DFT results

## trigonal Al3Cu (10-10) surface in P-3m1, #164, 4.8 Å thin film
DFT-PBE results
remark: doubtful: it includes the strain energy of another functional's geometry
surface energy γ: 0.61 J/m^2

## tetragonal GeMoSi3W (110) surface in P4mm, #99, 9.2 Å thin film
MACE-MPA-0 (machine-learned potential) results
surface energy γ: 1.79 J/m^2

## monoclinic SSe3Zr2 in Cm, #8, 2D form, 1-layer
optB86b-vdW results
calculated minimum direct energy gap: 0.486 eV

## LaScSi in I4/mmm
DFT-PBE results
lattice parameter a: 4.342 Å
c: 16.11 Å
theoretical density: 4.635 g/cm³
avg. NN distance r_NN: 2.995 Å
shortest interatomic distance d_min: 2.887 Å
expt.: c = 16.051 Å (300 K, neutron powder diffraction)

## alpha-quartz silicon dioxide (0001) surface in P3221, #154, 7.3 Å thin film
DFT-PBEsol results
electron affinity (EA): 4.87 eV
expt.: SiO2 (amorphous): electron affinity = 0.9 eV (300 K, approximate)

## triclinic O4PbPt2 in P-1, #2, silver atom occupying a platinum lattice site (site 3 of 4), 1 out of 8
PET-OMat-S (machine-learned potential) results
ΔE_sub: 0.92 eV

## rhombohedral BiNa2O6Sb in R3, #146
DFT (r2SCAN) results
electron band mass: 0.45 m₀

## NbMo3C2N2 in P3m1
DFT (r2SCAN) results
density of states within about 0.4 eV of the Fermi energy: 0.278 states/eV per atom

## tetragonal Ge3O8Si in P-4m2, #115
DFT-PBEsol results
enthalpy of formation: -1.89 eV atom⁻¹

## tetragonal GeS4Zn2 (101) surface in I-42m, #121, 14.0 Å thin film
HSE06@PBE results
calculated energy gap: 3.68 eV

## cubic GeMg8Si3 in Pm-3m, #221
PET-MAD-S 1.6 (machine-learned potential) results
enthalpy of formation: -0.25 eV atom⁻¹

## orthorhombic CoF4Na (010) surface in Cmmm, #65, 7.1 Å thin film
PBEsol+U results
net spin moment: 0.67 μB/atom

## trigonal zirconium ditelluride in P-3m1, #164, neutral tellurium vacancy, -0.75% biaxial strain in the (0001) plane, 27-atom supercell
PBE+D3(BJ) results
density of states within about 0.4 eV of the Fermi energy: 0.445 states/eV per atom

## zinc-blende indium(III) arsenide (110) surface in F-43m, #216, 12.9 Å thin film
hybrid DFT (HSE06) results
electron affinity (EA): 4.00 eV
expt.: electron affinity = 4.9 eV (single crystal, (110) face, photoelectric threshold minus gap)

## trigonal strontium cerate in P3m1, #156
DFT-PBE results
calculated energy gap: 1.86 eV

## C40 vanadium disilicide in P6222, #180
DFT (LDA) results
calculated energy gap: 0.00 eV
expt.: band gap = 0 eV (a metal, no gap)

## Sn2Si4C3Ge3 in Pmm2, neutral C interstitial, 24-atom cell
DFT (r2SCAN) results
density of states within about 0.4 eV of the Fermi energy: 0.035 states/eV per atom

## In2PAs in P3m1
DFT-PBEsol results
lattice parameter a: 4.219 Å
c: 6.934 Å
theoretical density: 5.212 g/cm³
avg. NN distance r_NN: 2.571 Å
average nearest-neighbor distance around As (CN = 4): 2.615 Å

## orthorhombic AsGaNi2 (010) surface in Pmc21, #26, 5.7 Å thin film
PET-OMat-S (machine-learned potential) results
surface energy γ: 1.24 J/m^2

## hexagonal C2MoTa (11-20) surface in P-6m2, #187, 8.9 Å thin film
DFT (r2SCAN) results
avg. NN distance r_NN: 2.118 Å
separation of the film's two opposite outermost atomic planes: 7.292 Å
shortest interatomic distance d_min: 1.992 Å

## lonsdaleite silicon
DFT-PBEsol results
volume per atom: 20.0 Å³ per atom
expt.: Si (Fd-3m): volume = 20.02 Å³/atom (300 K, diffraction)

## InGaSeTe, neutral Te-on-Se antisite in a sheet, 36-atom cell
DFT-PBE results
remark: doubtful
electron affinity (EA): 4.22 eV

## LaPdGa6 in P4/mmm, neutral La vacancy, 32-atom cell
DFT-PBE results
density of states within about 0.4 eV of the Fermi energy: 0.341 states/eV per atom

## orthorhombic MoW3 in Cmmm, #65
DFT-PBE results
enthalpy of formation: 0.00 eV atom⁻¹

## Hf2ZrTiO8 in C222
MACE-MPA-0+D3(BJ) (machine-learned potential) results
enthalpy of formation: -3.55 eV atom⁻¹

## orthorhombic MoW5 (010) surface in Cmmm, #65, 4.5 Å thin film
rSCAN results
remark: doubtful: it includes the strain energy of another functional's geometry
surface energy γ: 3.22 J/m^2

## tetragonal BiO2Y2 (100) surface in I4/mmm, #139, 9.7 Å thin film
DFT (r2SCAN) results
electron work function: 2.88 eV

## Ti2TaPd3Ge3 in Amm2
SevenNet-0 (machine-learned potential) results
volume per atom: 16.0 Å³ per atom

## trigonal AgCuI2 in P3m1, #156, neutral iodine vacancy (next to 1 Ag and 3 Cu), 36-atom supercell
DFT-PBEsol results
average outward relaxation of the first-neighbor shell around the defect: 2.329 Å
maximum atomic displacement in the host lattice: 2.403 Å

## PtNi3Al4 in Cmmm
MACE-MPA-0 (machine-learned potential) results
remark: without LO-TO splitting
maximum zone-center phonon frequency (no LO-TO splitting): 355 cm^-1

## orthorhombic Al4As2GaP3 (100) surface in Imm2, #44, 5.9 Å thin film
PBE0@PBE results
valence band maximum below the vacuum level: 6.29 eV

## rhombohedral Co2NbSb2Sc (11-20) surface in R3m, #160, 4.2 Å thin film
DFT-PBE results
calculated energy gap: 0.19 eV